Calculated properties

At the PBEsol level, bct In (+1.5% biaxial strain in the (001) plane) shows a D<sub>calc</sub> of 7.373 g cm⁻³, an average nearest-neighbor distance of 3.274 Å and a strain along the (001) plane normal of -1.940 %. When unstrained In (distorted ccp, I4/mmm) is measured, the density is 7.31 g/cm³.

At the PBEsol level, trigonal Cd<sub>3</sub>Se<sub>2</sub>Te (space group P-3m1, trigonal) shows a D<sub>calc</sub> of 7.213 g cm⁻³, an average nearest-neighbor distance of 2.851 Å, a length of lattice vector a of 4.045 Å, a cell length c of 10.12 Å and a mean Cd-site bond distance (CN = 6) of 2.882 Å.

According to PBEsol, antifluorite K<sub>2</sub>Se has a D<sub>calc</sub> of 2.361 g cm⁻³, an average nearest-neighbor distance of 3.299 Å, a length of lattice vector a of 7.619 Å and a mean Se-site bond distance (CN = 8) of 3.299 Å. Experiment gives it a density of 2.251 g/cm³ (C1 type) and a = 7.676 Å (antifluorite).

At the r2SCAN level, rhombohedral NbZrC (space group R3m, rhombohedral) shows a D<sub>calc</sub> of 6.954 g cm⁻³, an average nearest-neighbor distance of 2.221 Å, a length of lattice vector a of 3.240 Å, a cell length c of 15.45 Å and a mean Zr-site bond distance (CN = 3) of 2.301 Å.

According to PBEsol, tetragonal ordered Cd<sub>0.75</sub>Zn<sub>0.25</sub>S (space group P-4m2, tetragonal) has a D<sub>calc</sub> of 4.727 g cm⁻³, an average nearest-neighbor distance of 2.455 Å, a length of lattice vector a of 4.022 Å, a cell length c of 11.53 Å and a mean Zn-site bond distance (CN = 4) of 2.356 Å.

At the PBEsol level, tetragonal Ta<sub>3</sub>W (space group P4/mmm, tetragonal) shows a D<sub>calc</sub> of 17.67 g cm⁻³, an average nearest-neighbor distance of 2.794 Å, a length of lattice vector a of 3.231 Å, a cell length c of 6.540 Å and a mean Ta-site bond distance (CN = 8) of 2.820 Å.

According to PBEsol, cubic AlMoWNi (space group F-43m, cubic) has a D<sub>calc</sub> of 10.78 g cm⁻³, an average nearest-neighbor distance of 2.635 Å, a length of lattice vector a of 6.085 Å and a mean Ni-site bond distance (CN = 8) of 2.635 Å.

According to PBEsol, half-Heusler PtLuSb (space group F-43m, cubic) has a D<sub>calc</sub> of 12.15 g cm⁻³, an average nearest-neighbor distance of 2.795 Å, a length of lattice vector a of 6.454 Å and a mean Pt-site bond distance (CN = 8) of 2.795 Å. Measurements on it find a = 6.468 Å (powder XRD).

According to PBEsol, AlB2-type NbB<sub>2</sub> has a D<sub>calc</sub> of 6.972 g cm⁻³, an average nearest-neighbor distance of 2.001 Å, a length of lattice vector a of 3.096 Å, a cell length c of 3.285 Å and a mean Nb-site bond distance (CN = 12) of 2.428 Å. Experimentally, it has a density of 6.97 g/cm³ (hexagonal) and a = 3.089, c = 3.303 Å (AlB2 type (C32), ideal composition, X-ray diffraction).

According to PBEsol, Nb2HfCN2 (space group I4/mmm) has a D<sub>calc</sub> of 10.16 g cm⁻³, an average nearest-neighbor distance of 2.213 Å, a length of lattice vector a of 3.153 Å, a cell length c of 13.30 Å and a mean Nb-site bond distance (CN = 6) of 2.225 Å.

According to PBEsol, B2 PdCu (space group Pm-3m) (-1.2% biaxial strain in the (001) plane) has a D<sub>calc</sub> of 10.89 g cm⁻³, an average nearest-neighbor distance of 2.563 Å, a minimum distance from Cu to its nearest neighbors of 2.563 Å, a longest Cu–neighbour distance in the first coordination sphere of 2.563 Å and a strain along the (001) plane normal of 2.121 %.

At the PBEsol level, InAuAgSn (space group P3m1) shows a D<sub>calc</sub> of 10.11 g cm⁻³, an average nearest-neighbor distance of 2.803 Å, a length of lattice vector a of 4.268 Å, a cell length c of 5.603 Å and a mean Ag-site bond distance (CN = 8) of 2.842 Å.